[MACE-MPA-0+D3(BJ) (machine-learned potential)] beta-GaAlO₃, (010)-plane biaxial strain: +2.4%: atomic volume = 10.6 Å³/atom
[optB88-vdW] CdZnSe₂ (space group P3m1): atomic volume = 26.7 Å³/atom
[EAM (force field)] fcc gold, (001)-plane biaxial strain: -0.8%: atomic volume = 16.8 Å³/atom [lab value: unstrained Au (Fm-3m): volume = 16.88 Å³/atom (293 K, diffraction)]
[DFT (PBE)] Cs₂TlGaF₆ (space group Fm3̄m): atomic volume = 20.4 Å³/atom
[DFT (PBEsol)] AuGe₂ (space group Fm3̄m): atomic volume = 19.9 Å³/atom
[PBE+D3(BJ)] ReMoS₂Se₂ (space group P3m1): atomic volume = 18.1 Å³/atom
[DFT (PBEsol)] SnSi₉ (space group I4̄m2), -1% [001] uniaxial strain: atomic volume = 21.2 Å³/atom
[DFT (PBEsol)] Hf₂SiNb₂N₅ (space group Immm): atomic volume = 10.4 Å³/atom